Calculated properties

Compound; Symmetry; System; Method; Remark; V/N [Å³ per atom]; experimental value
Au4SrAs2; R-3m; -; r²SCAN; -; 21; -
Nb8Ti; No. 139; (100) in-plane biaxial strain of -2.4%; GGA-PBEsol; -; 17; -
SrPbH6; No. 148; -; r²SCAN; -; 12; -
Hf2ReMn3; No. 166; -; GGA-PBEsol; -; 15; -
Cu6GeO8; No. 225; 6 GPa; N12; -; 12; -
LiCuBi2O2S2; No. 115; -; rev-vdW-DF2; -; 16; -
Ni2V2O7; C2/c; -; PET-OMat-S (machine-learned potential); not the ground state; 14; Ni2V2O7 (P21/c): volume 11.33 Å³/atom (diffraction)
Ni8AuInSn2; No. 156; -; r2SCAN+SOC; -; 13; -